Crystal	Symmetry	System	Functional	Remark	Result	experimental value
CoCu	#221	-	EAM (force field)	-	volume per atom 12 Å3/atom	-
TiRuPt2Si5	#156	+1.5% uniaxial strain along [0001], other dimensions held	DFT (r2SCAN)	-	density of electronic states g(E) within roughly 0.2 eV on either side of the Fermi level 0.335 states/eV per atom; strain energy 2.868 meV/atom; uniaxial stress (tension positive) 3.975 GPa	-
TiNb4Mo5	#123	-	PET-OMat-S (machine-learned potential)	-	isotropic shear modulus μ (Hill approximation) 32.24 GPa; VRH-averaged elastic modulus E 91.76 GPa; single-crystal elastic constant C11 304.2 GPa; single-crystal elastic constant C12 146.6 GPa; single-crystal elastic constant C13 147.1 GPa; single-crystal elastic constant C33 298.3 GPa	-
TaPt2Ni	Pmmn	-	DFT (r2SCAN)	-	length of lattice vector a 4.440 angstrom; b-axis length 5.432 angstrom; lattice parameter c 4.801 angstrom; density 18.06 g cm⁻³; average distance from each atom to its closest neighbor 2.675 angstrom; shortest Pt nearest-neighbor distance 2.667 angstrom	-
YNi3	R-3m	-	DFT (LDA)	doubtful: it includes the strain energy of another functional's geometry	enthalpy of formation -0.4 eV per atom	-
Sr2LaSnO	#123	-	DFT (r2SCAN)	-	single-crystal elastic constant C33 117.6 GPa; single-crystal elastic constant C44 38.74 GPa; Poisson's ratio (Voigt–Reuss–Hill average) 0.227; polycrystalline P-wave velocity 4.387 km/s; polycrystalline transverse sound velocity 2.606 km/s; elastic-constant Debye temperature T_D 287.8 K	-
RbNdS2	#166	+1.5% shear strain between [0001] and [11-20]	TM	-	largest local spin magnetic moment μ_spin 2.965 μB	-
Co2PdPtNi5	P-1	P-1 order with 100% unlike pairs	HSEsol	doubtful: it includes the strain energy of another functional's geometry	configurational energy (Cm ordering taken as zero) -4.698 meV/atom	-
Cu9InSn2	#187	-	DFT-PBEsol	-	density of electronic states g(E) within roughly 0.4 eV on either side of the Fermi level 0.350 states/eV per atom	-
Ca2SeF2	#164	on the lattice of Ca2SF2	DFT (LDA)	-	single-crystal elastic constant C33 171.8 GPa; single-crystal elastic constant C44 58.94 GPa; Poisson's ratio (Voigt–Reuss–Hill average) 0.291; polycrystalline P-wave velocity 6.246 km/s; polycrystalline transverse sound velocity 3.388 km/s; elastic-constant Debye temperature T_D 445.3 K	-
B1 ScP	-	-	BLYP	-	polycrystalline P-wave velocity 7.223 km/s; polycrystalline transverse sound velocity 4.322 km/s; elastic-constant Debye temperature T_D 527.6 K	-
Pb3Cd2S5	#139	+0.75% biaxial strain in the (100) plane	PET-OMat-S (machine-learned potential)	-	volume per atom 25 Å3/atom	-
Ba2Ni4In3Ga	#115	-	DFT-PBEsol	-	enthalpy of formation -0.2 eV per atom	-
Sc5AsO4	#71	-	DFT-PBEsol	-	elastic-constant Debye temperature T_D 571.6 K	-
TaMnIrNi	#47	-	WC	-	volume per atom 13 Å3/atom	-
PtPd2Mg	P4/mmm	-	DFT (r2SCAN)	-	density 11.81 g cm⁻³; average distance from each atom to its closest neighbor 2.772 angstrom; length of lattice vector a 3.954 angstrom; lattice parameter c 3.887 angstrom; ⟨d_NN⟩ (Mg site, 12-fold coordination) 2.780 angstrom	-
Cu2CdSnSe4	#38	-	DFT (r2SCAN)	-	volume per atom 25 Å3/atom	Cu2CdSnSe4 (I-42m): volume = 24.26 Å³/atom (diffraction)
BiO2	#15	+2% biaxial strain in the (001) plane	hybrid DFT (HSE06)	-	computed bandgap 2.1 eV	unstrained BiO2 (C2/c): optical gap = 2.0 eV (at an unstated temperature)
Fe3Sn	P63/mmc	-	hybrid DFT (HSE06)	-	computed bandgap 0.0 eV	-
Mo3ZrS7Te	#6	-	rev-vdW-DF2	-	computed bandgap 0.0 eV	-
Mg2Hf2Sc	#139	-	DFT (r2SCAN)	-	enthalpy of formation 0.1 eV per atom	-
Ba2CoHgO4	#10	-	DFT-PBEsol	-	min. optical phonon freq. at Γ (imag. as negative) 13.09 cm⁻¹	-
ScVCr2O6	#146	-	DFT-PBEsol	not the ground state	enthalpy of formation -2.5 eV per atom	-
orthorhombic ZnSiN2	Pna21	-	DFT (r2SCAN)	-	volume per atom 10 Å3/atom	-